DFT results

Within PET-OMat-S (machine-learned potential), CaY2CrO6 in R-3 (-1% (0001) biaxial strain) is found to have a V/N of 12.9 Å³/atom.
Within r2SCAN, Nb2VN3 in P-6m2 is found to have a V/N of 10.1 Å³/atom.
Within PBE, ordered Ge0.5Si0.5O2 in Fmmm (under 12 GPa pressure) is found to have a V/N of 18.2 Å³/atom.
Within PBE, TaNbSe5 in Imma is found to have a V/N of 28.9 Å³/atom.
Within LAK, PbSn4Se5 in I4/mmm (+2.4% uniaxial strain along [100]) is found to have a V/N of 30.8 Å³/atom.
Sn3SeTe2 in P-3m1 (+1.2% (0001) biaxial strain) was studied in PBEsol, where its V/N equals 29.7 Å³/atom.
ordered Ge0.25Si0.75 in P21/m (under 4.5 GPa pressure) was studied in GFN1-xTB (tight binding), where its V/N equals 21.5 Å³/atom.
Within LDA, CsPt2Se3 in R-3m (+2% biaxial strain in the (10-10) plane) is found to have a V/N of 27.7 Å³/atom.
Within PBE, Al3PAsSb in Imm2 is found to have a V/N of 24.6 Å³/atom.
Within PET-OMat-S (machine-learned potential), NiAl2 in I4/mmm is found to have a V/N of 13.3 Å³/atom.
Within PBE, Nb2Se5 in I4/mmm is found to have a V/N of 40.1 Å³/atom.
As measured, TlPbI3 (Cmcm) has a volume of 40.81 Å³/atom (diffraction). Within SevenNet-0 (machine-learned potential), TlPbI3 in Pm-3m is found to have a V/N of 50.2 Å³/atom.
Within rev-vdW-DF2, HfSeTe in P-6m2 (-1.5% (0001) biaxial strain) is found to have a V/N of 26.8 Å³/atom.
In the lab, unstrained SrCu2Ga (R-3m) shows a volume of 20.96 Å³/atom (diffraction). Within r2SCAN, SrCu2Ga in R-3m (uniaxial strain ∥ [0001]: +1%) is found to have a V/N of 20.9 Å³/atom.
Experimentally, In (I4/mmm) has a volume of 25.49 Å³/atom (diffraction). Within r2SCAN, fcc indium metal is found to have a V/N of 26.3 Å³/atom.
When SnSe (Fm-3m) is measured, the volume is 27.27 Å³/atom (diffraction). orthorhombic stannous selenide in Pnma was studied in rVV10, where its V/N equals 28.8 Å³/atom.
InBN2 in P-6m2 was studied in r2SCAN+rVV10, where its V/N equals 15.0 Å³/atom.
Within LDA, ordered Mg0.25Zn0.75O in Cc (-2% (001) biaxial strain) is found to have a V/N of 11.2 Å³/atom.
Within vdW-DF-cx, HfZrC2O8 in I-4m2 (under 1.5 GPa pressure) is found to have a V/N of 9.3 Å³/atom.
When unstrained CuBr2 (C2/m) is measured, the volume is 25.58 Å³/atom (293 K, diffraction). CuBr2 (copper dibromide) in C2/m (+1.6% (001) biaxial strain) was studied in GFN1-xTB (tight binding) (remark: doubtful: it relaxed to a cell whose proportions differ from the given one's by over 8%), where its V/N equals 24.5 Å³/atom.
As measured, BP (F-43m) has a volume of 11.68 Å³/atom (diffraction). cubic boron monophosphide was studied in PBE, where its V/N equals 11.8 Å³/atom.
Within rev-vdW-DF2, PbGeF2I2 in R-3m is found to have a V/N of 25.7 Å³/atom.
Within PBE+D3(BJ), NbW2MoSe8 in Imm2 (at 1.5 GPa) is found to have a V/N of 19.5 Å³/atom.
Ga3PAsSb in P3m1 was studied in PBE, where its V/N equals 25.2 Å³/atom.
Within GFN1-xTB (tight binding), InGa5N6 in Cm is found to have a V/N of 13.6 Å³/atom.
ordered PtSi0.75Ge0.25 in Pm (-1.5% (001) biaxial strain) was studied in r2SCAN, where its V/N equals 15.2 Å³/atom.
In experiments on SiC (R3m) at ambient pressure, the volume is 10.35 Å³/atom (diffraction). Within PBE, SiC (carborundum) in Pmma (under 4 GPa pressure) is found to have a V/N of 10.5 Å³/atom.
Within PBE, Ag2Cl3 in R-3c is found to have a V/N of 23.6 Å³/atom.
Within PBE, W2CoPtP2 in Pmn21 is found to have a V/N of 13.5 Å³/atom.
Zn4GeSiO8 in P3m1 was studied in rigid-ion Morse (force field), where its V/N equals 10.7 Å³/atom.
Er3Fe13C2 in P6/mmm was studied in PBE, where its V/N equals 13.0 Å³/atom.
Within PET-OMAD-S (machine-learned potential), SnZrGe2 in P3m1 is found to have a V/N of 22.4 Å³/atom.